DFT results

Q: What does r2SCAN meta-GGA give for rocksalt TiC (space group Fm3̄m)?
A: The volume is 10.2 Å³/atom.
When it is measured, the volume is 10.13 Å³/atom (diffraction).

Q: What does MACE-MPA-0 (machine-learned potential) give for famatinite Cu₃SbS₄ (space group I4̄2m) (under biaxial strain of +1.5% in the (001) plane)?
A: The volume is 20.1 Å³/atom.
Experimentally, unstrained Cu3SbS4 (I-42m) has a volume of 19.49 Å³/atom (diffraction).

Task: estimate the PET-MAD-S 1.6+D3(BJ) (machine-learned potential) result for ferroelectric NbLiO₃ (uniaxial strain ∥ [0001]: +2.4%).
Answer: volume 10.5 Å³/atom
When unstrained NbLiO3 (R3c) is measured, the volume is 10.61 Å³/atom (293 K, diffraction).

Q: What does GGA-PBE give for hexagonal intermetallic ZrCuPb (space group P6₃/mmc) (under biaxial strain of -1.2% in the (0001) plane)?
A: The volume is 19.5 Å³/atom.